Simulation summary

compound, symmetry, functional, volume per atom [Å³ per atom], experiment
BeCoRhO4, Pnma, HSE06 hybrid DFT, 8.8, -
LiAlSnSiN4, Pc, r2SCAN meta-GGA, 11.2, -
Na2Ag5CuO8, P-4m2, r2SCAN meta-GGA, 12.2, -
CaYSi2, Amm2, r2SCAN meta-GGA, 22.5, -
Au4Ge3P5, Pc, r2SCAN meta-GGA, 19.7, -
MgMn4Sc3Ti4O16, P2/m, r2SCAN meta-GGA, 11.5, -
Fe5GaGe2, I4/mmm, r2SCAN meta-GGA, 12.9, -
Cd2TeS, Pmc2_1, r2SCAN meta-GGA, 30.0, -
Ra3Hf8N12, P321, r2SCAN meta-GGA, 15.2, -
GdIn17As6Se36, P1, r²SCAN+rVV10, 26.1, -
La2Si2O7, C2/m, r2SCAN meta-GGA, 14.7, La2Si2O7 (P-1): volume = 13.17 Å³/atom (diffraction)
RhIr2Pt4, R-3m, r2SCAN meta-GGA, 14.8, -